DFT results

CSi₃ (No. 160) / PBEsol / ρ: 2.802 g cm⁻³ / nearest-neighbor distance averaged over all atoms: 2.042 Å / lattice parameter along the a axis: 3.327 Å / unit-cell parameter c: 35.71 Å / average distance from the C site to its 4 nearest neighbors: 1.975 Å
orthorhombic PdSe₂ (No. 61) / rVV10 / ρ: 6.904 g cm⁻³ / nearest-neighbor distance averaged over all atoms: 2.523 Å / lattice parameter along the a axis: 6.284 Å / b-axis lattice constant: 6.352 Å / unit-cell parameter c: 6.372 Å / average distance from the Se site to its 3 nearest neighbors: 2.587 Å; vs experiment: density = 6.77 g/cm³ (distorted pyrite-type orthorhombic), a = 5.741, b = 5.866, c = 7.691 Å (powder, on the paper's own axes)
Sc₃V₃N₈ (scandium vanadium nitride) (No. 174) / PBE / ρ: 3.235 g cm⁻³ / nearest-neighbor distance averaged over all atoms: 1.831 Å / lattice parameter along the a axis: 8.462 Å / unit-cell parameter c: 3.309 Å / average distance from the Sc site to its 4 nearest neighbors: 2.069 Å
Pd3Zn (R-3m) / LDA / ρ: 11.51 g cm⁻³ / nearest-neighbor distance averaged over all atoms: 2.602 Å / lattice parameter along the a axis: 2.747 Å / unit-cell parameter c: 25.48 Å / average distance from the Pd site to its 12 nearest neighbors: 2.715 Å
HfTi3TaN5 (R3m) / PBE / ρ: 9.252 g cm⁻³ / nearest-neighbor distance averaged over all atoms: 2.161 Å / lattice parameter along the a axis: 3.078 Å / unit-cell parameter c: 37.60 Å / average distance from the Ta site to its 6 nearest neighbors: 2.191 Å
Y₅Si₃B (No. 193) / PBE / ρ: 4.455 g cm⁻³ / nearest-neighbor distance averaged over all atoms: 2.824 Å / lattice parameter along the a axis: 8.551 Å / unit-cell parameter c: 6.352 Å / average distance from the B site to its 6 nearest neighbors: 2.592 Å
MgHfSi₂O₇ (No. 5) / PBE / ρ: 4.755 g cm⁻³ / nearest-neighbor distance averaged over all atoms: 1.718 Å / lattice parameter along the a axis: 6.579 Å / b-axis lattice constant: 8.513 Å / unit-cell parameter c: 4.761 Å / conventional unit-cell parameter β: 103.7 deg
W₃ZrO₈ (tungsten zirconium oxide) (No. 10) / PBE / ρ: 9.070 g cm⁻³ / nearest-neighbor distance averaged over all atoms: 1.992 Å / lattice parameter along the a axis: 5.006 Å / b-axis lattice constant: 2.807 Å / unit-cell parameter c: 10.04 Å / conventional unit-cell parameter β: 90.49 deg
CuCl₂ (copper chloride) (No. 123) / PBE+D3(BJ) / ρ: 2.987 g cm⁻³ / nearest-neighbor distance averaged over all atoms: 2.244 Å / lattice parameter along the a axis: 4.487 Å / unit-cell parameter c: 3.711 Å / shortest Cu nearest-neighbor distance: 2.244 Å; vs experiment: CuCl2 (C2/m): density = 3.386 g/cm³ (anhydrous)
CrPb (P63/mmc) / PBE (remark: not the ground state) / ρ: 9.148 g cm⁻³ / nearest-neighbor distance averaged over all atoms: 2.890 Å / lattice parameter along the a axis: 4.332 Å / unit-cell parameter c: 5.790 Å / average distance from the Pb site to its 6 nearest neighbors: 2.890 Å
arsenolite (As₂O₃) / r²SCAN+D3(BJ) / ρ: 4.048 g cm⁻³; vs experiment: density = 3.87 g/cm³ (cubic)
BeCl₂ (beryllium chloride) (No. 225) / r²SCAN+D3(BJ) / ρ: 2.517 g cm⁻³ / nearest-neighbor distance averaged over all atoms: 2.577 Å / lattice parameter along the a axis: 5.952 Å / shortest Be nearest-neighbor distance: 2.577 Å; vs experiment: BeCl2 (orthorhombic, Ibam): density = 1.9 g/cm³
Mg₂HfTiO₆ (magnesium hafnium titanium oxide) (No. 87) / PBEsol / ρ: 5.515 g cm⁻³ / nearest-neighbor distance averaged over all atoms: 2.006 Å / lattice parameter along the a axis: 5.385 Å / unit-cell parameter c: 7.704 Å / average distance from the Mg site to its 12 nearest neighbors: 2.731 Å
MgH₂ (magnesium hydride) (No. 205) / r2SCAN / ρ: 1.594 g cm⁻³ / nearest-neighbor distance averaged over all atoms: 1.956 Å / lattice parameter along the a axis: 4.787 Å / shortest Mg nearest-neighbor distance: 1.956 Å; vs experiment: MgH2 (P42/mnm): density = 1.4 g/cm³
Al₂InGa₃N₆ (aluminum indium gallium nitride) (No. 157) / PBEsol / ρ: 5.496 g cm⁻³ / nearest-neighbor distance averaged over all atoms: 1.931 Å / lattice parameter along the a axis: 5.569 Å / unit-cell parameter c: 5.198 Å / average distance from the Al site to its 4 nearest neighbors: 1.885 Å
GeSb₂S₄ (No. 119) / r2SCAN / ρ: 4.572 g cm⁻³ / nearest-neighbor distance averaged over all atoms: 2.701 Å / lattice parameter along the a axis: 5.461 Å / unit-cell parameter c: 10.82 Å / mean first-shell distance at the S site: 2.722 Å